When a sheet of AlB5N6 (Cm) (1 layer) is calculated with HSE06@PBE (remark: doubtful), the electron affinity (EA) is 1.73 eV.
We ran PBE+D4 on the point defect B_C (site 2 of 5) in 15R-SiC (1/20 substitution) (remark: doubtful: it includes the strain energy of another functional's geometry) and found that its energy of substitution is 2.15 eV.
Experimentally, WN (phase not stated) has a work function of 5 eV (capacitor top electrode material). We ran DFT (PBE) on the (11-20) hexagonal WN surface (P-6m2) (8.6 Å slab) and found that its vacuum work function is 4.48 eV.
When the (100) Cu2Co surface (C2/m) (6.1 Å slab) is calculated with MACE-MPA-0 (machine-learned potential), the E_surf is 1.80 J/m2.
When the (100) ordered Ga0.5Al0.5As surface (Pmn21) (4.1 Å slab) is calculated with PET-OMat-S (machine-learned potential), the E_surf is 0.49 J/m2.
We ran DFT (LDA) on the point defect V_Si^{0} in Si (54-atom supercell) (remark: doubtful) and found that its total spin magnetic moment of the cell is 0.223 Bohr magnetons and its maximum spin magnetic moment on a single atom is 0.030 Bohr magnetons.
When the point defect V_Hf^{0} in Ir2TiHfSi4 (Pm) (pure-element reservoirs, 32-atom supercell) is calculated with DFT (PBE) (remark: doubtful: it includes the strain energy of another functional's geometry), the E_form is 1.14 eV.
When the point defect V_Mo^{0} in Mo2NbTi (C2/m) (32-atom supercell) is calculated with DFT (PBE), the mean radial displacement of the defect's first coordination shell (positive outward) is -0.019 Å and the largest displacement magnitude among host-lattice atoms is 0.132 Å.
When the (100) surface of CrNbO4 (I-4m2) (7.7 Å film) is calculated with DFT (LDA) (remark: doubtful: it includes the strain energy of another functional's geometry), the E_surf is 1.05 J/m2.
When the point defect N_O (site 2 of 2) in ordered In1.5Ga0.5O3 (R3) (1/24 substitution) is calculated with DFT (PBE), the a-axis lattice constant is 5.456 Å, the c lattice constant is 14.46 Å, the mean dopant-site bond length (CN = 4) is 2.194 Å and the relative change in volume per atom is 0.522 %.
When the point defect V_Si^{0} (site 5 of 5) in ordered PbGe2.5Si2.5 (P3m1) (36-atom supercell) is calculated with DFT (PBEsol), the N(E) within ~0.4 eV of EF is 0.204 states/eV per atom.
When Si4GeC3 (P-43m) is calculated with DFT (PBE) (remark: doubtful), the N(E) within ~0.4 eV of EF is 0.121 states/eV per atom.
Experimentally, undoped InGaZnO4 (R-3m) has a band gap of 3.27 eV (powder, optical gap). We ran DFT (PBE) on a neutral In-on-Ga antisite in InGaZnO4 (R3m) (28-atom cell) and found that its theoretical widest band gap in the vicinity of the Fermi level is 1.016 eV and its theoretical energy gap between occupied and unoccupied states is 1.016 eV.
We ran DFT (PBEsol) on the point defect Sn_Sb (site 2 of 2) in β-Sb2Te3 (1/12 substitution) and found that its N(E) within ~0.4 eV of EF is 0.578 states/eV per atom.
When a two-dimensional structure of BN (P-6m2) (4L) is calculated with vdW-DF-cx (remark: doubtful), the electron effective mass is 0.75 m_e.
We ran DFT (r2SCAN) on SnVSe4 (P2/m) and found that its net magnetic moment μ is 0.18 μB per atom.